Crystal  Symmetry  Case  Method  Remark  Result  lab value
KNaNbOF5  P4/nmm  (100)-oriented surface, 8.9 Å thick film  HSE06  -  calculated band gap 5.9 eV  -
NaCl-type GaTe  -  (110)-oriented surface, 4.1 Å thick film  HSE06  -  calculated band gap 0.0 eV  bulk GaTe (C2/m): band gap 1.65 eV (micro-photoluminescence)
MnNi3  I4/mmm  (100)-oriented surface, 3.5 Å thick film  PBEsol+SOC  not the ground state  mean density of states in a window of roughly ±0.2 eV centred on E_F 1.248 states/eV per atom; largest single-site spin moment (m_max) 3.863 Bohr magnetons; maximum absolute local orbital moment 0.056 Bohr magnetons  -
epsilon-FeSi-type NiSi  -  Ag on the Si site (Ag_Si), 1 out of 16  r2SCAN  -  cell parameter a 4.482 Å; mean distance between the dopant and its 7 nearest neighbours 2.580 Å; relative change in volume per atom 1.196 %  -
YScSi  I4/mmm  (001)-oriented surface, 7.6 Å thick film  r2SCAN  -  mean density of states in a window of roughly ±0.2 eV centred on E_F 1.408 states/eV per atom  -
Cd5Hg2Se7  P1  -  HSE06  -  calculated largest spacing between adjacent energy levels near the Fermi level 0.973 eV; calculated HOMO-LUMO energy gap ΔE_HL 0.973 eV  -
ordered Cd0.6Zn0.4Se0.4Te0.6  Imm2  -  r2SCAN  -  atomic volume 30 Å³ per atom  -
CoCu2Al4  R-3m  -  SevenNet-0 (machine-learned potential)  -  bulk modulus K 120 GPa  -
Zr5Sc3Fe2Co6  C2  -  MACE-MPA-0 (machine-learned potential)  -  atomic volume 16 Å³ per atom  -
Ag5Al2  R-3m  (0001)-oriented surface, 15.8 Å thick film  PBEsol  doubtful  WF 4.6 eV  -
ordered Mg0.4Cd0.6S0.2Te0.8  R3m  (11-20)-oriented surface, 8.9 Å thick film  PET-MAD-S 1.6 (machine-learned potential)  -  surface energy σ 0.3 J m-2  -
Ba2PtPd  P21/m  (010)-oriented surface, 9.2 Å thick film  LDA  doubtful: it includes the strain energy of another functional's geometry  surface energy σ 0.8 J m-2  -
NiAu2  I4/mmm  -  EAM (force field)  without LO-TO splitting  highest Γ-point phonon frequency 193 cm^-1  -
Cs2KIrH6  Fm-3m  (110)-oriented surface, 6.2 Å thick film  r2SCAN  -  calculated band gap 2.1 eV  -
AgZnInSe3  Cm  (010) surface, 8.3 Å film  r2SCAN  -  electron affinity χ 4.2 eV  -
Sc3Au2Cu  P4/mmm  (110)-oriented surface, 11.7 Å thick film  BLYP  -  mean density of states in a window of roughly ±0.2 eV centred on E_F 0.821 states/eV per atom  -
Al3BP3As  Pmm2  Si on the P site (Si_P) (next to 2 Al and 2 B), 1 out of 12  HISS  -  calculated largest spacing between adjacent energy levels near the Fermi level 0.918 eV; calculated HOMO-LUMO energy gap ΔE_HL 0.918 eV; net spin magnetic moment per cell 1 Bohr magnetons; largest single-site spin moment (m_max) 0.202 Bohr magnetons  -
Mg2TaN3  C2/m  (010) surface, 13.9 Å film  r2SCAN+rVV10  -  ionization energy 4.7 eV  -
Ca3SnGe5P6  Cm  -  HSE06  -  mean density of states in a window of roughly ±0.4 eV centred on E_F 0.073 states/eV per atom  -
Pd3AuBi2Sb6  R-3  neutral Au antisite on the Bi site (Au_Bi), 48-site supercell  PBEsol  -  mean density of states in a window of roughly ±0.4 eV centred on E_F 0.415 states/eV per atom  -
LaCoNiAs2  I-4m2  (100)-oriented surface, 6.1 Å thick film  PBEsol  -  net magnetization 0.0 Bohr magnetons per atom  -
Hf2TaSe6  R-3  freestanding sheet, layer number N = 1  PET-OMAD-S (machine-learned potential)  doubtful: it includes the strain energy of another functional's geometry  formation enthalpy -1.1 eV atom⁻¹  -
Fe5GaAl2  I4/mmm  neutral Ga vacancy (V_Ga), 32-site supercell  r2SCAN  doubtful: it relaxed to a cell whose proportions differ from the given one's by over 8%  mean density of states in a window of roughly ±0.4 eV centred on E_F 0.652 states/eV per atom; spin polarization near E_F -45.29 %; net spin magnetic moment per cell 49.09 Bohr magnetons; largest single-site spin moment (m_max) 2.783 Bohr magnetons  -
CaPt4P2  P42/mnm  neutral P vacancy (V_P), 28-site supercell  HSE06  -  mean density of states in a window of roughly ±0.4 eV centred on E_F 0.343 states/eV per atom  -